Formula & Space group & Case & Functional & Volume per atom [Å3/atom] & observed \\
\hline
W2MoSe6 & P-6m2, #187 & at a pressure of 1 GPa & r²SCAN+D3(BJ) & 20.6 & - \\
SrAu2GaAl & I-4m2, #119 & - & OFR2 & 21.1 & - \\
B2S2O9 & C2 & +1% biaxial strain in the (001) plane & HSE06+D3 & 11.0 & - \\
ScTaN2O & P4mm, #99 & - & HSE06 & 14.1 & - \\
BaPbSc4O8 & Pm, #6 & - & SevenNet-l3i5 (machine-learned potential) & 19.0 & - \\
N-Nb2O5 & C2/m & +2% biaxial strain in the (001) plane & HISS & 14.3 & unstrained Nb2O5 (C2/c): volume 11.91 Å³/atom (diffraction) \\
Cu3Si (tricopper silicide) & Fm-3m, #225 & - & PBEsol & 11.6 & - \\
Pt7Al & Fm-3m & +1% uniaxial strain along [111] & MACE-MPA-0 (machine-learned potential) & 15.4 & - \\
PbZn4S3Se2 & R3m, #160 & - & MACE-MPA-0 (machine-learned potential) & 24.3 & - \\
Mg7S2Se2Te3 & R3m, #160 & - & PET-OMAD-S (machine-learned potential) & 27.9 & - \\
AgBr3 & R-3m & - & r2SCAN & 31.3 & - \\
In4GaN5 & I-4, #82 & biaxially strained by -1.2% in the (001) plane & r²SCAN+D4 & 14.4 & - \\
Mo2Zn2C & P63/mmc, #194 & - & BEEF-vdW & 15.0 & - \\
La4PTe3 & Cmmm, #65 & - & PET-OMat-S (machine-learned potential) & 32.5 & - \\
PtNb2S6 & C2/m, #12 & at a pressure of 3 GPa & rev-vdW-DF2 & 18.0 & - \\
Ti3Cu2In3 & P-62m & - & SevenNet-0 (machine-learned potential) & 17.7 & - \\